DFT results

crystal	space group	system	lab value	functional	formation energy from the elements [eV/atom]
Ba₂MnZn₂As₂O₂	#139	-	-	r²SCAN	-1.55
Ca₃NBr₃	#11	-	-	r²SCAN	-1.90
Y2Ni7	R-3m	-	-	r²SCAN	-0.34
Ta₄SeS	#99	-	-	optB88-vdW	-0.53
MoCd₈Zn₇Si₁₆P₃₂	#82	-	-	r²SCAN	-0.30
V₂Au₄C	#164	nonmagnetic calculation	-	r²SCAN	-0.27
CeNiGe	#194	-	-	r²SCAN	-0.75
Ga5As3Te3	Pmm2	-	-	r²SCAN	-0.41
HoY₃Fe₄Ge₈O₂₈	#1	-	-	GGA-PBEsol	-2.06
Mg₃Pd₂Ga₉	#71	-	-	r2SCAN+rVV10	-0.29
Zr₄MnBi₂	#140	-	-	r²SCAN	-0.41
MoBe₈Sn₄Si₃As₁₆	#82	-	-	r²SCAN	-0.20
BaSi	#63	-	formation enthalpy -100 kJ/mol, or -0.519 eV per atom (give or take 0.03, by Knudsen effusion)	r²SCAN	-0.53
Mg₂Ga₂Ti₂O₉	#9	nonmagnetic calculation	-	r2SCAN+U	-2.86
Mn₃Al₄	#139	-	-	revTPSS	-0.20
Mg7Ge9O24	R3	no spin	-	r2SCAN+U	-2.28